* KIO2F2 [Pca21], Ir substituting for I, 1 in 4: r2SCAN (remark: doubtful) unit cell dimension b 6.327 Å, lattice constant c 7.697 Å, ΔV$_{atom}$/V$_{atom}$ -9.557 %
* CaPdGa$_{2}$Si [C2]: r2SCAN (remark: doubtful: two programs disagree under PBEsol) unit cell dimension b 10.66 Å
* MnFe$_{2}$Ga$_{3}$ [Cmmm], $\mathrm{Ru_{Fe}}$ defect, 1 out of 12: r2SCAN unit cell dimension b 11.38 Å, lattice constant c 3.741 Å, mean distance between the dopant and its 12 nearest neighbours 2.675 Å, ΔV$_{atom}$/V$_{atom}$ 0.637 %
* ZrIBr [Cm]: r²SCAN+D3(BJ) unit cell dimension b 3.626 Å, lattice constant c 6.638 Å, calculated density 5.542 g cm⁻³, mean NN distance 2.820 Å, avg. distance from Br to its 3 NNs 2.805 Å
* Bi$_{2}$Ge$_{2}$O$_{7}$ [C2/m], $\mathrm{Se_{O}}$ defect (site 2 of 3), 1 out of 21: r2SCAN (remark: doubtful) unit cell dimension b 9.111 Å
* monoclinic InVO4 [C2/m], Hg substituting for In (site 1 of 2), 1 in 4: r2SCAN unit cell dimension b 9.685 Å, lattice constant c 7.077 Å, ΔV$_{atom}$/V$_{atom}$ 1.924 %
* CaCu$_{2}$O$_{3}$ [Pmmn]: r2SCAN (remark: doubtful) unit cell dimension b 10.21 Å; vs experimental value: b = 4.077, c = 3.46 Å (orthorhombic buckled two-leg ladder, 10 K, neutron powder diffraction, on the paper's own axes)
* Sb2STe2, Bi substituting for Te (site 1 of 4) in a sheet, 1 in 8: r2SCAN (remark: doubtful) unit cell dimension b 7.199 Å, per-atom area change ΔA/A$_{0}$ -2.296 %
* Mo$_{3}$S$_{2}$SeTe$_{3}$ [Cm], substitutional vanadium impurity at the Mo site (next to 1 S, 2 Se and 3 Te), 1 out of 15: r²SCAN+rVV10 unit cell dimension b 3.390 Å, lattice constant c 10.89 Å, mean distance between the dopant and its 6 nearest neighbours 2.554 Å, ΔV$_{atom}$/V$_{atom}$ -0.678 %
* Ca2SnO4 [Pbam], W substituting for Sn, 1 in 4: r2SCAN (remark: doubtful) unit cell dimension b 9.643 Å, lattice constant c 3.298 Å, mean distance between the dopant and its 6 nearest neighbours 2.051 Å
* Rh$_{2}$CuAl$_{3}$ [P2/m]: r2SCAN unit cell dimension b 2.950 Å, calculated density 7.353 g cm⁻³, mean NN distance 2.565 Å, avg. distance from Cu to its 8 NNs 2.585 Å
* AgNCO [P21/m]: rev-vdW-DF2 unit cell dimension b 5.796 Å, lattice constant c 5.781 Å, calculated density 4.037 g cm⁻³, mean NN distance 1.439 Å, avg. distance from Ag to its 2 NNs 2.141 Å; vs experimental value: a = 5.474, b = 6.378, c = 3.417 Å (neutron powder diffraction, on the paper's own axes), density = 4.09 g/cm³ (cyanate)
* ZnMo2O7 [P21], W substituting for Mo (site 1 of 2), 25% W: PBEsol (remark: doubtful) unit cell dimension b 8.532 Å
* ZrH2S2 [C2/m]: r²SCAN+D3(BJ) unit cell dimension b 3.676 Å, calculated density 2.695 g cm⁻³, mean NN distance 1.836 Å, avg. distance from Zr to its 6 NNs 2.564 Å
* Nb$_{2}$Co$_{2}$Al [C2/m]: r2SCAN unit cell dimension b 4.991 Å, lattice constant c 3.907 Å, calculated density 7.709 g cm⁻³, mean NN distance 2.409 Å, avg. distance from Co to its 10 NNs 2.569 Å
* NaH$_{2}$S$_{2}$O$_{4}$ [C2]: HSE06 unit cell dimension b 6.418 Å, lattice constant c 5.397 Å, β (conventional cell) 103.0 °
* Na2FeBr4 [Cmmm], Cl substituting for Br (5-fold site), 12.5% Cl: HSE06 (remark: doubtful: the cells may be in different spin or electronic states, so their differences needn't come from the stated change) unit cell dimension b 11.76 Å, lattice constant c 3.963 Å
* TlZnCl$_{3}$ [Cc]: HSE06 (remark: doubtful: two programs disagree under PBEsol) unit cell dimension b 10.77 Å
* HgZnC$_{4}$N$_{4}$S$_{4}$ [P1]: r2SCAN unit cell dimension b 8.196 Å, lattice constant c 8.197 Å
* orthorhombic silver tricyanomethanide (AgC<sub>4</sub>N<sub>3</sub>) [Ima2], Ag-site Be, 1 in every 4 substituted: r²SCAN+D3(BJ) (remark: doubtful) unit cell dimension b 10.34 Å
* orthorhombic Ca$_{3}$Mn$_{2}$O$_{7}$ [Cmc2$_{1}$], $\mathrm{Al_{Mn}}$ defect, 25% Al substitution: r2SCAN (remark: not the ground state) unit cell dimension b 5.237 Å, lattice constant c 5.229 Å, mean distance between the dopant and its 6 nearest neighbours 1.883 Å, ΔV$_{atom}$/V$_{atom}$ -0.735 %